First-principles data

* BFeNi₂ (Pnma): DFT (r2SCAN) volume 9.5 Å³ per atom
* Ba₂BiNbO₆ (C2/m): DD-r2SCANH with spin-orbit coupling excess of the least direct gap over the band gap by DD-r2SCANH 0.05 eV
* O₁₂Ru₂Y₅ (C2/m): DFT (r2SCAN) formation energy -3.01 eV per atom
* Pr₁₀Sb₃Te₃ (P-62m): phonons alone in r2SCAN, at 300 K mean free path of electrons at 300 K in r2SCAN 7.0 nm
* Au₃Mg₂Y(10-14) slab (P-3m1): DFT (r2SCAN) surface energy 0.96 J/m²
* tetragonal SeTl (I4/mcm): r2SCAN+rVV10 bulk modulus 31 GPa; vs expt.: bulk modulus 26.8 GPa (SeTl type (SeTl I), polycrystal, 298 K, high-pressure X-ray diffraction)
* Ga₄GeO₇ (Pmn2₁): DD-r2SCANH with spin-orbit coupling theoretical band gap 5.48 eV
* Bi4Sb3Te (Pm): DFT (r2SCAN) width of the hyperbolic range of photon energy 0.00 eV, chroma C* 0.0, lightness L* 96, redness a* 0.00, yellowness b* 0.0, least plasma energy over polarisations 4.76 eV
* CaMg2Bi2 (P-3m1): DFT (r2SCAN) lattice thermal conductivity along a at 300 K by the Boltzmann equation in r2SCAN 4.65 W/(m K), lattice thermal conductivity along b at 300 K by the Boltzmann equation in r2SCAN 4.65 W/(m K), lattice thermal conductivity along c at 300 K by the Boltzmann equation in r2SCAN 4.87 W/(m K), free path beyond which half of the heat is carried at 300 K by the Boltzmann equation in r2SCAN 64.7 nm, mean lattice thermal conductivity with one isotope of each element at 300 K by the Boltzmann equation in r2SCAN 4.76 W/(m K), share of the heat-carrying phonons' scattering that is by four-phonon collisions at 300 K by the Boltzmann equation in r2SCAN 12.1 %; vs expt.: thermal conductivity 2.91 W/(m K) (polycrystal, 295 K, less the electrons' part, measured total less Wiedemann-Franz electronic part)
* B₂O₄Sr (Pbcn): hybrid DFT (HSE06) theoretical least direct gap 6.93 eV, theoretical band gap with spin-orbit coupling 6.83 eV
* MnPt2Se6 (C2/m): DFT (r2SCAN) shear modulus 16 GPa, Young's modulus 40 GPa
* YRu4Sn6 (I-42m): DFT (r2SCAN) formation energy -0.33 eV per atom